At the vdW-DF-cx level, MoSSe [P6_3mc] (remark: doubtful: it includes the strain energy of another functional's geometry) shows an energy relative to the P3m1 ordering of -3.654 meV/atom. At the r2SCAN level, SiSn [P6_3mc] shows a G_VRH of 42.36 GPa, an E_Hill of 103.9 GPa, a total-energy difference E − E_P3m1 of 33.02 meV/atom, a Hill-averaged Poisson ratio of 0.227 and an empirically predicted hardness H_V of 6.397 GPa. At the r2SCAN level, Zn2SSe [P-4m2] shows a formation enthalpy of -0.91 eV/atom. At the MACE-MPA-0 (machine-learned potential) level, PtCdInZn [P4mm] shows an atomic volume of 18.8 Å3/atom. As measured, MoTe2 (P63/mmc) has a highest zone-centre phonon of 290 cm⁻¹ (micro-Raman). At the r2SCAN+rVV10 level, 3R-MoTe2 (remark: without LO-TO splitting) shows an ω_max(Γ) of 289 cm^-1. At the PET-OMat-S (machine-learned potential) level, CdCo2SnO6 [R3] shows a c44 of 76.09 GPa. At the PBEsol level, HfWO5 [Pm] (biaxially strained by +3% in the (100) plane) shows a calculated E_gap of 0.00 eV. At the LDA level, MoVSn2Se8 [P2/m] shows a near-Fermi-level density of states (DOS, window half-width ≈ 0.4 eV) of 0.583 states/eV per atom. According to PBE, Sb2GaP2As [P3m1] (in the unit cell of In2GaP2As) has a near-Fermi-level density of states (DOS, window half-width ≈ 0.2 eV) of 0.472 states/eV per atom. According to MS2, a sheet of InGaS2 (-1.5% uniaxial strain in its plane, at right angles to a shortest lattice vector) has a calculated E_gap of 2.50 eV. According to PBEsol, InScN2 [P3m1] (9 GPa) (remark: doubtful) has an average high-frequency dielectric constant of 7.724. According to PBE, GaVC2 [P3m1] (+2% biaxial strain in the (0001) plane) has a strain perpendicular to the (0001) plane of -1.633 %. According to r2SCAN+D3(BJ), NbW3S8 [Cm] (under uniaxial strain of -3% in the [010] direction, other dimensions fixed) has a near-Fermi-level density of states (DOS, window half-width ≈ 0.4 eV) of 0.295 states/eV per atom, a strain-induced change in total energy of 13.35 meV/atom and a σ (uniaxial, tension positive) of -7.923 GPa. At the LDA level, ZnBi2TiO6 [P4mm] shows a formation enthalpy of -2.14 eV/atom. According to MACE-MPA-0 (machine-learned potential), Ga2AlSbAs2 [P3m1] has a lowest zone-center optical phonon frequency (negative if imaginary) of 48.18 cm^-1. According to PBE, Y3NiAlS7 [P6_3] (biaxially strained by +1% in the (0001) plane) (remark: doubtful) has a strain-induced change in total energy of 1.203 meV/atom. At the r2SCAN level, inverse perovskite Ca3SnO (+2.25% [001]/[110] shear strain) shows a strain-induced change in total energy of 1.972 meV/atom and a shear stress of 1.248 GPa. According to PBEsol, W5Mo2N7 [P-6m2] (+3% [0001]/[11-20] shear strain) has a near-Fermi-level density of states (DOS, window half-width ≈ 0.4 eV) of 0.522 states/eV per atom, a strain-induced change in total energy of 3.289 meV/atom and a shear stress of 3.257 GPa. According to r2SCAN, CdHgZn2S4 [P3m1] (P3m1 configuration, 40% heteroatomic pairs) has a length of lattice vector a of 3.968 Å, a length of lattice vector c of 13.22 Å, a crystallographic density D_x of 5.270 g/cm^3 and a mean distance to the closest neighbouring atom of 2.390 Å. According to PBEsol, HfZr3C4 [Pm-3m] has an atomic volume of 12.6 Å3/atom. According to r2SCAN, CuAuGa2Se4 [I-4] (in the unit cell of CuAgGa2Se4) has a mean distance to the closest neighbouring atom of 2.454 Å and an avg. NN distance at the Au site (4 neighbors) of 2.595 Å. At the MS2 level, KMgNdHg [F-43m] shows a formation enthalpy of 0.10 eV/atom. According to PBE, CsNb2N6 [Fd-3m] (7.5 GPa) has an atomic volume of 15.3 Å3/atom. According to PBE+U, Ca2MnP2O9 [C2/c] has a length of lattice vector a of 7.134 Å, a b of 15.42 Å, a length of lattice vector c of 6.717 Å and a conventional unit cell angle β of 120.4 °. At the r2SCAN level, Ta2AlGe [Immm] shows a near-Fermi-level density of states (DOS, window half-width ≈ 0.2 eV) of 0.428 states/eV per atom and a ⟨v_F⟩ of 5.841 10⁵ m/s. At the PBE level, SmZnSi [P4/nmm] (-1.5% axial strain in the [100] direction) shows a near-Fermi-level density of states (DOS, window half-width ≈ 0.2 eV) of 2.461 states/eV per atom, a spin polarisation near the Fermi level of 95.97 %, a largest local spin magnetic moment μ_spin of 5.487 Bohr magnetons, a strain-induced change in total energy of 1.318 meV/atom and a σ (uniaxial, tension positive) of -1.284 GPa. According to PET-OMat-S+D3(BJ) (machine-learned potential), WMoSe2Te2 [P-6m2] has a G_VRH of 34.87 GPa, an E_Hill of 86.34 GPa, a c11 of 156.6 GPa, a c12 of 44.88 GPa, a c13 of 18.01 GPa and a c33 of 68.74 GPa. At the PBEsol level, SrAl2ZrO6 [R32] (at 12 GPa) shows a length of lattice vector a of 5.165 Å, a length of lattice vector c of 12.42 Å, a crystallographic density D_x of 5.708 g/cm^3, a mean distance to the closest neighbouring atom of 1.919 Å, a shortest O–neighbor distance in the first coordination shell of 1.823 Å and a maximum first-shell bond length around oxygen of 2.054 Å. Experiment gives SrSnO3 (orthorhombic perovskite, Pnma) a band gap of 4.27 eV (indirect). According to LDA, cubic perovskite SrSnO3 has a calculated E_gap of 0.78 eV. At the revPBE+D3(BJ) level, Cd2ZnSeTe2 [P3m1] (remark: without LO-TO splitting) shows an ω_max(Γ) of 237 cm^-1. According to PBEsol, MgTi2S2Se2 [C2/m] has an electronic density of states at the Fermi level N(E_F) of 0.618 states/eV per atom. Measurements on HgS (cinnabar, P3121) find a longitudinal speed of sound of 2.4 km/s and a transverse speed of sound of 1.27 km/s. Measurements on HgS (phase not stated) find a Debye temperature of 152 K (calorimetric, extrapolated to 0 K). At the Stillinger-Weber (force field) level, beta-HgS [F-43m] shows a polycrystalline longitudinal sound velocity of 3.622 km/s, a transverse sound velocity v_t of the polycrystalline aggregate of 1.775 km/s and a Debye temperature (elastic) of 202.6 K.